PBEsol predicts that BaLuO2Cl (P4mm, No. 99) (remark: doubtful) has a directionally averaged hole effective mass (harmonic mean) of 1.727 m_e.
WC predicts that HfSi2C3 (P3m1) has a volume per atom of 12.1 A^3/atom.
SevenNet-l3i5 (machine-learned potential) predicts that KHgBiF6 (P-6, No. 174) (remark: without LO-TO splitting) has a top zone-centre optical mode of 391 cm⁻¹.
SevenNet-0+D3(BJ) (machine-learned potential) predicts that RbNaCdTe2 (I-4m2, No. 119) has an elastic stiffness constant C44 of 6.20 GPa, a Poisson's ratio (Voigt–Reuss–Hill average) of 0.310, a speed of sound (longitudinal, polycrystalline) of 2.480 km s⁻¹, a polycrystalline transverse sound velocity of 1.302 km s⁻¹ and a Debye temperature from elastic constants of 135.2 K.
PBEsol gives zinc-blende ZnS (F-43m, No. 216) ((111)-plane biaxial strain: -1%) a volume per atom of 19.0 A^3/atom. Experimentally, unstrained ZnS (F-43m) has a volume of 19.84 Å³/atom (diffraction).
PBEsol gives Hg2STe (P-4m2) a volume per atom of 29.9 A^3/atom.
PBEsol+DMFT predicts that FeSn2 (iron distannide) (I4/mcm, No. 140) (remark: not the ground state) has a highest long-lived on-site d-electron moment in the paramagnetic (PM) phase of 1.438 Bohr magnetons, a largest instantaneous d-shell moment m_inst of 2.147 Bohr magnetons and a quasiparticle mass enhancement of 3.919.
r²SCAN gives HgBe3S2Se2 (Pmm2) (remark: without LO-TO splitting) a top zone-centre optical mode of 597 cm⁻¹.